DFT results

Q: What does DFT-PBE give for Al1 B1 N2 (P3m1, no. 156)?
A: The cell length a is 2.871 Å, the unit-cell parameter c is 4.688 Å, the volumetric mass density is 3.265 g/cc, the mean nearest-neighbour distance is 1.649 Å, the shortest bond length from N to its first coordination sphere is 1.522 Å and the maximum distance from N to its first-shell neighbors is 1.900 Å.

Task: estimate the DFT-PBEsol result for H2 K1 O3 P1 S1 (Cm, no. 8) (biaxially strained by +1% in the (010) plane).
Answer: cell length a 6.555 Å, b 6.219 Å, unit-cell parameter c 5.966 Å, volumetric mass density 2.202 g/cc, mean nearest-neighbour distance 1.508 Å and shortest bond length from P to its first coordination sphere 1.555 Å
Experimentally, H2 K1 O3 P1 S1 (Cm) has a = 6.549, b = 6.317, c = 5.894 Å (293 K, X-ray diffraction, on the paper's own axes).

Q: What does DFT-PBE give for Co1 Pb4 Y2 Zn4 (Pmm2, no. 25)?
A: The cell length a is 4.438 Å, the b is 4.553 Å, the unit-cell parameter c is 12.20 Å, the volumetric mass density is 8.941 g/cc, the mean nearest-neighbour distance is 2.890 Å and the shortest bond length from Pb to its first coordination sphere is 2.715 Å.

Q: What does DFT-PBE give for ZrTi3O8 (P-4m2)?
A: The cell length a is 3.861 Å, the unit-cell parameter c is 9.993 Å, the volumetric mass density is 4.045 g/cc, the mean nearest-neighbour distance is 1.982 Å, the shortest bond length from Zr to its first coordination sphere is 2.027 Å and the maximum distance from Zr to its first-shell neighbors is 2.212 Å.